Calculated properties

compound, space group, system, functional, remark, result, expt.
Li4Ir2GaPb, I-42d, -, PBE, -, volume 15 Å³ per atom, -
NaV(SO4)2, C2/m, -, r2SCAN+U, the magnetic order is undecided, net moment 0.0 μB per atom, -
YMgCu, P-62m, -, r2SCAN, -, shear modulus 22 GPa; Young's modulus 59 GPa, -
LiAlS2, Pmc21, -, HSE06, -, calculated band gap 4.4 eV, -
BaLu2NiO5, Pnma, -, r2SCAN+U, -, density 8.82 g/cm³; energy above competing phases 1 meV/atom, -
BaNdMo₂O₆, "P4/mmm, no. 123", without spin polarization, PBE, -, shear modulus 54 GPa; Young's modulus 149 GPa, -
EuTaN2, Fd-3m, -, r2SCAN, -, bulk modulus 220 GPa, -
Pd₂PtS₆, "P1̄, no. 2", -, HSE06+D3, -, energy of formation -0.4 eV per atom, -
CsCoF₄, "Pmma, no. 51", -, r2SCAN+U, -, density 4.57 g/cm³; energy above competing phases -39 meV/atom, -
BaTc₂As₂, "I4/mmm, no. 139", -, r2SCAN, -, volume 22 Å³ per atom, -
Hf(SeO₃)₂ (hafnium selenite), "P2₁/c, no. 14", -, HSE06, -, volume 16 Å³ per atom, -
P₄N₂H₄S₄, "P1, no. 1", -, HSE06, -, calculated band gap 3.2 eV, -
Cs₂HfO₃, "Cmcm, no. 63", -, PBE, -, energy of formation -2.4 eV per atom, -
chalcopyrite CuBS₂, -, -, HISS, -, calculated band gap by HISS 3.24 eV; calculated excess of the least direct gap over the band gap by HISS 0.00 eV, "band gap 3.61 eV (powder, UV-Vis diffuse reflectance)"
LiCrGe, F-43m, -, PBE, -, energy of formation 0.1 eV per atom, -
LaHfO2N, Ima2, -, "an optimally tuned hybrid (PBE-based, with a spin-orbit correction)", -, "calculated excess of the least direct gap over the band gap, by the optimally tuned hybrid 0.05 eV", -
(110)-oriented W₃Tc surface, "Fm3̄m, no. 225", -, r2SCAN, -, work function 4.9 eV, -
Fe₂TiO₅ (ferric titanate), "P1̄, no. 2", element: Fe, PBEsol+U+V (U and V by linear response), -, largest moment of an atom by PBEsol+U+V 3.96 μB, -
Ba₂MnNbO₆, "I4/mmm, no. 139", -, r2SCAN, -, density 6.41 g/cm³; energy above competing phases 3 meV/atom; cohesive energy 6.03 eV/atom, -
Sr₂PtGe, "Cmcm, no. 63", -, PBE, -, calculated band gap 0.0 eV, -
Li₂ReO₃, "C2/m, no. 12", -, "r2SCAN linear response, mean field", -, mean-field Néel temperature by linear response 867 K, -
LaMn₂Ga₂, "I4/mmm, no. 139", -, r2SCAN, -, largest atomic moment 3.79 μB; magnetisation 0.00 T; size of the spin polarisation at Fermi level 0.0 %; lead of parallel spins over the best other order -232.3 meV per magnetic atom, -
ThCoGaH₂, "P6̄m2, no. 187", -, r2SCAN+rVV10, -, density 9.31 g/cm³; energy above competing phases 115 meV/atom; cohesive energy 4.22 eV/atom; states at Fermi level 0.54 per eV per atom, -
Sr₂Mn(PO₄)(P₂O₇), "P2₁/c, no. 14", -, r2SCAN+U, -, capacity on filling it with Li 53 mAh/g; mean voltage of filling it with Li 3.07 V, -
RbAuS, Cmcm, -, HSE06, -, calculated least direct gap 3.15 eV, -
SmMgPt, "P6̄2m, no. 189", -, PBE, 4f moments left out, net moment 0.0 μB per atom, -
YB3, P4/mbm, -, PBE, -, energy of formation -0.4 eV per atom, -
La₃Mn₂As₂F₇, "Amm2, no. 38", -, r2SCAN+U, -, density 5.51 g/cm³; energy above competing phases 41 meV/atom, -
LiAl(CN2)2, C2/m, -, HSE06, -, volume 10 Å³ per atom, -
LiCo₄Se₄, "Pmm2, no. 25", -, "r2SCAN, from the Fermi surface", -, mean plasma frequency 1.07 eV, -
UPd₂Ge₂, "I4/mmm, no. 139", -, r2SCAN, -, largest atomic moment 2.56 μB; magnetisation 0.00 T; size of the spin polarisation at Fermi level 0.0 %; lead of parallel spins over the best other order -55 meV per magnetic atom, "ordered moment 1.97 μB (powder, for U, 4.2 K, neutron diffraction)"
Ca₃Nd₂Ir₃O₁₂, "P6̄2m, no. 189", -, PBE, -, energy of formation -2.1 eV per atom, -